Simulation summary

With r2SCAN+rVV10, we obtain for Sr2BiI (I41/amd) a cell volume per atom of 39.5 Å³/atom.
With r²SCAN, we obtain for cubic K3BiO3 (P2_13, cubic) a compression modulus of 21 GPa.
Calculations on tetragonal TaW2Au (P4/nmm, tetragonal) with r²SCAN yield a cell volume per atom of 16.6 Å³/atom.
Calculations on orthorhombic indium monobromide (Cmcm, orthorhombic) with optB86b-vdW yield a magnetization M of 0.00 μB per atom.
Calculations on a Sn_Sb center in triclinic Cs2Sb2TeS3 (P-1, triclinic) with derived from HSE06, and from the study of a defect (r2SCAN+rVV10, against HSE06's band edges, with one trapped carrier's self-interaction removed) yield an impurity acceptor level depth, measured from the closest band edge of 0.96 eV.
Calculations on hexagonal Mg3Pt5B (P-62m, hexagonal) with r²SCAN yield a ρ_calc of 13.41 g/cc, a decomposition energy (negative if stable) of 36 meV/atom, a crystal binding energy relative to isolated atoms of 5.13 eV per atom and a DOS at the Fermi level of 0.25 per eV per atom.
Calculations on layered lithium chromite with r2SCAN+U yield a formation energy of -2.41 eV per atom.
Calculations on cubic ordered AlSb0.25As0.75 (P-43m, cubic) with r2SCAN+rVV10 yield a formation energy of -0.48 eV per atom.
Calculations on rock-salt strontium monoxide (Fm-3m, cubic) with r2SCAN, Reuss's bound at 300 K yield a BR (300 K, r2SCAN) of 89.0 GPa. Measurements on it find a bulk modulus of 91.2 GPa.
Calculations on hexagonal TaMo3N6 (P6_3/mcm, hexagonal) with r²SCAN yield a cell volume per atom of 10.1 Å³/atom.
Calculations on hexagonal Hf8Ti16TlC16S12 (P-6m2, hexagonal) with r²SCAN yield a cell volume per atom of 14.7 Å³/atom.
With a hybrid's calculation of manganese's light (HSE06 ΔSCF on r2SCAN+U's structure, scaled to measurement), we obtain for Na6Ag4Mg5Si5O20 (I-4) a Mn²⁺ photoluminescence (PL) energy of 2.3 eV.
Calculations on monoclinic K15Sc7Ir8O30 (C2/m, monoclinic) with HSE yield a calculated electronic band gap Eg with SOC included of 3.46 eV, a ρ_calc of 6.12 g/cc and a decomposition energy (negative if stable) of 0 meV/atom.
Calculations on hexagonal Ga3Mo6N4 (P-6m2, hexagonal) with r²SCAN yield a cell volume per atom of 12.2 Å³/atom.
Calculations on a hexagonal Zr5As3O(0001) slab (P6_3/mcm, hexagonal) with GGA-PBEsol yield a WF of 3.07 eV.
Calculations on a monoclinic LaHfF7(100) slab (P2_1/c, monoclinic) with r²SCAN yield a γ_surf of 0.31 J m⁻².
Calculations on In2Cr3Cl8 (P-3m1) with r2SCAN+rVV10 yield a ρ_calc of 3.28 g/cc and a crystal binding energy relative to isolated atoms of 3.32 eV per atom.
Calculations on Y3ScS6 (Ia-3) with r²SCAN yield a ρ_calc of 3.42 g/cc, a decomposition energy (negative if stable) of 16 meV/atom and a crystal binding energy relative to isolated atoms of 5.75 eV per atom.
Calculations on tetragonal PbCd14Te16 (P-42m, tetragonal) with r2SCAN+rVV10 yield a modulus of rigidity of 13 GPa and an elastic modulus of 35 GPa.
Calculations on monoclinic TlGeCl3 (Pc, monoclinic) (carriers: holes) with HSE06 with spin-orbit coupling where it matters, at 300 K yield a hole density-of-states effective mass (HSE06) of 0.91 m₀.
With r²SCAN, we obtain for the (001) surface of CaTiN2 (P4/nmm) a valence band maximum below the vacuum level of 3.18 eV.
With r²SCAN, we obtain for a monoclinic Cu3Mn2TaO6(100) slab (C2/m, monoclinic) a γ_surf of 0.69 J m⁻².
Calculations on Fe2O(NO3)4 (C2) with r2SCAN+U+rVV10 (remark: with most of the surface rearranged) yield a weighted surface energy of the Wulff shape of 0.26 J m⁻² and a degree of flatness of the equilibrium particle shape of 1.11.
With r2SCAN for the defects, against the other code's G0W0 band edges, we obtain for Sn2GeO6 (P42/mnm) a p-type doping limit above the G0W0 VBM of 1.23 eV and a depth of the n-type pinning level below the G₀W₀ quasiparticle CBM of -1.97 eV.